{"compound": "TiVSi2", "space_group": "R-3m", "method": "PET-MAD-S 1.6 (machine-learned potential)", "compression modulus [GPa]": 127}
{"compound": "Sc2Se2Te", "space_group": "R3m", "method": "MACE-MPA-0+D3(BJ) (machine-learned potential)", "compression modulus [GPa]": 30}
{"compound": "In4AsP3", "space_group": "P-43m", "method": "GFN1-xTB (tight binding)", "compression modulus [GPa]": 64}
{"compound": "SrYbMg4Sb4", "space_group": "P2/m", "method": "GGA-PBEsol", "compression modulus [GPa]": 42}
{"compound": "LiNbMoO6", "space_group": "R3", "method": "PET-OMat-S (machine-learned potential)", "compression modulus [GPa]": 61}
{"compound": "Fe5Co6Pt", "space_group": "Pmmm", "method": "PET-OMat-S (machine-learned potential)", "compression modulus [GPa]": 186}
{"compound": "Al3P2Sb", "space_group": "P3m1", "method": "r2SCAN meta-GGA", "compression modulus [GPa]": 75}
{"compound": "Pb5C4Ge", "space_group": "P3m1", "method": "PET-OMAD-S (machine-learned potential)", "compression modulus [GPa]": 72}
{"compound": "LaYO3", "space_group": "P3m1", "method": "DFT-LDA", "compression modulus [GPa]": 145}
{"compound": "MnFeF4", "space_group": "Cmmm", "method": "PET-OMat-S (machine-learned potential)", "compression modulus [GPa]": 86}
{"compound": "ω-zirconium", "space_group": "P6/mmm", "method": "GGA-PBEsol", "compression modulus [GPa]": 102, "observed": "bulk modulus 104 GPa (ultrasonic interferometry at 6.9-10.9 GPa)"}
{"compound": "antifluorite magnesium stannide", "method": "MS2", "compression modulus [GPa]": 45, "observed": "bulk modulus 41.3 GPa (single crystal, from measured single-crystal elastic constants)"}